Calculated properties

LaBiRuAlO6 in R3, at 12 GPa | r2SCAN+D3(BJ) | average DOS within approximately ±0.2 eV of the Fermi level: 0.384 states/eV per atom | spin polarisation of the electronic states near the Fermi level: -99.81 % | maximum spin magnetic moment on a single atom: 0.630 Bohr magnetons
K2SrSnTe4 (potassium strontium tin telluride) in I-42m, uniaxial strain ∥ [100]: +1.5% | PBEsol (remark: doubtful) | εs: 11.7
Ti2AlN in P63/mmc, +2% uniaxial strain along [1-100] | LDA | cell volume per atom: 12.7 Å³ per atom
intermetallic ZrAuAgZn in Imm2 | PBEsol | average DOS within approximately ±0.4 eV of the Fermi level: 0.398 states/eV per atom | highest Γ-point phonon frequency of the simulation cell: 197.1 cm^-1
InAl3AsP3 in Amm2 | PET-MAD-S 1.6 (machine-learned potential) | cell volume per atom: 22.3 Å³ per atom
intermetallic ScAgZnAl in F-43m, ε_biax = +3% in the (001) plane | HSE06 | mean Fermi speed: 8.183 10⁵ m/s | strain-induced change in total energy: 6.737 meV per atom | ⟨σ∥⟩ (tension positive): 2.461 GPa
Cu2CdGeTeSe3 in Cm | PET-OMat-S+D3(BJ) (machine-learned potential) | cell volume per atom: 24.1 Å³ per atom
intermetallic Ru2CuAl3 in Cmmm | HISS+SOC | average DOS within approximately ±0.2 eV of the Fermi level: 0.192 states/eV per atom
InGa2AlSb4 in R3m | PBEsol | elastic tensor component C44: 23.82 GPa | polycrystalline Poisson's ratio ν (Hill average): 0.275 | empirically estimated Vickers hardness: 3.933 GPa | longitudinal wave velocity of the polycrystalline aggregate: 3.985 km/s | polycrystalline shear wave velocity: 2.221 km/s | θD from the mean sound velocity: 236.4 K
intermetallic TiAu3 in Pm-3m | PBEsol+SOC | magnetic moment per atom: 0.41 Bohr magnetons per atom
intermetallic RhCu2Mg3 in P4/mmm | HSE06 (remark: without LO-TO splitting) | ω_max(Γ): 317 cm^-1
HfZr5N6 (hafnium zirconium nitride) in P4/mmm | PBEsol | elastic tensor component C33: 591.4 GPa | elastic tensor component C44: 127.5 GPa | polycrystalline Poisson's ratio ν (Hill average): 0.248 | longitudinal wave velocity of the polycrystalline aggregate: 7.614 km/s | polycrystalline shear wave velocity: 4.405 km/s | θD from the mean sound velocity: 640.8 K
ferroelectric orthorhombic HfO2 | PET-OMAD-S (machine-learned potential) | cell volume per atom: 10.9 Å³ per atom [measured: HfO2 (P21/c): volume 11.53 Å³/atom (diffraction)]
WPt2 in Immm, +1% biaxial strain in the (001) plane | HSE12 | frequency of the lowest Γ-point optical mode (negative values denote imaginary frequencies): 110.4 cm^-1
intermetallic HfZnGa2 in P4/mmm | LDA | frequency of the lowest Γ-point optical mode (negative values denote imaginary frequencies): 121.0 cm^-1
CdZn2BeSeTe3 in Pm | MS2 (remark: doubtful: it includes the strain energy of another functional's geometry) | ΔHf: -0.45 eV per atom
PbZn2SeS3 in Cm | PBEsol+D3 | cell volume per atom: 22.2 Å³ per atom
MgAl2O4 (magnesium aluminum oxide) in Cmcm, uniaxial strain ∥ [100]: +1.5% | PBEsol (remark: without LO-TO splitting) | ω_max(Γ): 786 cm^-1 [measured: unstrained MgAl2O4 (cubic spinel, Fd-3m): highest zone-centre phonon 768 cm⁻¹ (single crystal, confocal Raman)]
Be2SnSiAs4 in I-4 | r2SCAN | computed band-gap energy: 0.95 eV
B2CS in I-42d | PBEsol | reciprocal of the direction-averaged inverse hole effective mass: 0.335 m₀ | G_VRH: 218.0 GPa | Hill-averaged Young's modulus: 492.7 GPa | elastic tensor component C11: 461.4 GPa | elastic tensor component C12: 83.54 GPa
Sr2CaO3 in P-3m1, -1% biaxial strain in the (0001) plane | PBEsol | strain-induced change in total energy: 2.185 meV per atom | ⟨σ∥⟩ (tension positive): -2.049 GPa
In4NAs3 in Pmm2, at the lattice parameters of In4NP3 | MS1 | average DOS within approximately ±0.2 eV of the Fermi level: 0.035 states/eV per atom
Hg2Li2TeSe in C2/m | r2SCAN (remark: without LO-TO splitting) | ω_max(Γ): 386 cm^-1
intermetallic Fe2Pd3Cu in P4/mmm, at the lattice parameters of Fe2Pd3Au | PBEsol | average DOS within approximately ±0.2 eV of the Fermi level: 0.693 states/eV per atom | spin polarisation of the electronic states near the Fermi level: -50.55 % | maximum spin magnetic moment on a single atom: 3.059 Bohr magnetons
Zr3HfO8 (zirconium hafnium oxide) in I-42m | PET-MAD-S 1.6 (machine-learned potential) | cell volume per atom: 11.3 Å³ per atom
beta-MoGe2, uniaxial strain ∥ [001]: +1.6% | HSE06 | computed band-gap energy: 0.00 eV [measured: unstrained MoGe2 (phase not stated): band gap 0 eV (metallic, no gap)]
intermetallic Hf5Zn in P-62m | PBEsol | average DOS within approximately ±0.2 eV of the Fermi level: 0.782 states/eV per atom | G_VRH: 55.95 GPa | Hill-averaged Young's modulus: 143.5 GPa | elastic tensor component C11: 183.3 GPa | elastic tensor component C12: 62.77 GPa | elastic tensor component C13: 76.00 GPa
intermetallic ZrIr2Zn in P4/mmm, ε_biax = +1.5% in the (110) plane | LDA | average DOS within approximately ±0.2 eV of the Fermi level: 0.226 states/eV per atom | mean Fermi speed: 5.817 10⁵ m/s | strain-induced change in total energy: 8.433 meV per atom | ⟨σ∥⟩ (tension positive): 6.487 GPa
Be2FrBO3F2 in R32, ε_biax = -2% in the (0001) plane | r2SCAN | strain-induced change in total energy: 8.267 meV per atom | ⟨σ∥⟩ (tension positive): -4.779 GPa
intermetallic WMoRu2 in P4/mmm | LDA | cell volume per atom: 14.1 Å³ per atom
intermetallic PtCu4 in I4/m | HSE06 | average DOS within approximately ±0.2 eV of the Fermi level: 0.239 states/eV per atom
Si3Ge7 in R3m | GFN1-xTB (tight binding) | frequency of the lowest Γ-point optical mode (negative values denote imaginary frequencies): 41.56 cm^-1